DFT results

marcasite-type RuSb2 (Pnnm) | PBE | lattice parameter a: 6.026 angstrom | lattice constant b: 6.749 angstrom | c lattice constant: 3.226 angstrom [experiment: a = 5.951, b = 6.674, c = 3.179 Å (diffraction, on the paper's own axes)]
zinc-blende CdTe (F-43m) | optB86b-vdW | ΔHf: -0.4 eV atom⁻¹ [experiment: formation enthalpy = -24.3 kcal/mol, or -0.5269 eV/atom (298 K)]
RhSb3 (No. 204) | r²SCAN+D4 | ΔHf: -0.4 eV atom⁻¹ [experiment: formation enthalpy = -135.2 kJ/mol (powder, high-temperature direct synthesis calorimetry)]
scheelite-type PbWO4 (I41/a) | HSE06 | electronic dielectric constant: 4.25 [experiment: electronic permittivity = 4.3 (single crystal, in the basal plane, 293 K, infrared reflectivity oscillator fit)]
B20 FeGe | B3LYP | volume per atom: 15 Å³ per atom [experiment: volume = 12.89 Å³/atom (diffraction)]
monteponite (CdO) | r²SCAN+D3 | highest Γ phonon frequency (with NAC): 464 cm-1 | longitudinal optical phonon frequency at the Γ point: 464 cm-1 [experiment: zone-centre LO phonon = 527 cm⁻¹ (cubic)]
chalcopyrite LiGaTe2 (No. 122), based on the r²SCAN-rVV10 crystal structure | HSE06 | theoretical Eg^dir: 2.64 eV [experiment: band gap = 2.41 eV]
Pb3(B3O7)(NO3) (No. 62) | rVV10 | lattice parameter a: 10.447 angstrom | lattice constant b: 8.100 angstrom | c lattice constant: 11.124 angstrom [experiment: a = 10.348, b = 7.891, c = 11.212 Å (293 K, diffraction, on the paper's own axes)]
cubic Fe3O4 | r²SCAN+U (remark: the highest of several; with HSE06's ε∞) | longitudinal optical phonon frequency at the Γ point: 688 cm-1
MnP-type PdGe (Pnma) | r²SCAN+D4 | ΔHf: -0.4 eV atom⁻¹
DyVO4 (No. 141) | r²SCAN+D4 | ΔHf: -3.4 eV atom⁻¹
corundum-type V2O3 (R-3c) | BEEF-vdW | volume per atom: 10 Å³ per atom [experiment: volume = 9.88 Å³/atom (diffraction)]
hcp Gd (P63/mmc) | r²SCAN+D4 | site-resolved spin magnetic moment of Gd: 7.58 μB [experiment: ordered moment = 6.44 μB (single crystal, for Gd, local 4f moment by spin density integration, below saturation at unstated measurement temperature, excludes conduction electron polarization, polarized neutron diffraction)]
pyrite-type NiS2 (No. 205) | r²SCAN+D3 | volume per atom: 15 Å³ per atom [experiment: volume = 15.33 Å³/atom (diffraction)]
antiferroelectric KCN | PBE+D3 | ΔHf: -0.3 eV atom⁻¹ [experiment: KCN (Fm-3m): formation enthalpy = -113 kJ/mol, or -0.3904 eV/atom (298 K)]
D03-ordered Fe3Al | OFR2 | lattice parameter a: 5.687 angstrom [experiment: a = 5.78 Å (DO3, quoted for 25-35 at.% Al)]
EuF3 (Pnma) | HSEsol | theoretical Eg^dir: 5.06 eV
double perovskite Ca2AlTaO6 | r²SCAN | static relative permittivity: 21 [experiment: Ca(Al0.5Ta0.5)O3 (alloy, perovskite, P21/c): static permittivity = 20 (ceramic, microwave frequency)]
PbFeO(BO3) (No. 62) | LDA | elastic constant C33: 213 GPa | elastic constant C44: 101 GPa | elastic constant C66: 64.9 GPa
rock-salt LaS (Fm-3m) | revPBE+D3 | volume per atom: 24 Å³ per atom [experiment: volume = 24.24 Å³/atom (diffraction)]
1T-VSe2 (No. 164) | PBE (remark: the same as without the splitting, since it is a metal in PBE) | highest Γ phonon frequency (with NAC): 341 cm-1
L12 FeNi3 (Pm-3m) | AM05 | K0: 225 GPa
LiAlO2 (P41212) | r²SCAN | longitudinal elastic wave velocity: 8.24 km s⁻¹ | shear wave velocity: 4.60 km s⁻¹ | Debye temperature θD: 695 K [experiment: LiAlO2 (phase not stated): Debye temperature = 676 K (calorimetric, low-temperature heat capacity)]
Sr2AlNbO6 (Fm-3m) | PBE | static relative permittivity: 31 [experiment: static permittivity = 31 (ceramic, microwave frequency)]